2H-zinc sulfide; rev-vdW-DF2; heat of formation -0.9 eV atom⁻¹ [measured: ZnS (phase not stated): formation enthalpy = -202.9 kJ/mol (298.16 K)]
zinc metastannate (ZnSnO3) in R32, rhombohedral, at 7.5 GPa; PBE; calculated min. direct gap 1.502 eV [measured: ZnSnO3 (R-3) at ambient pressure: band gap = 3.7 eV (powder, optical absorption)]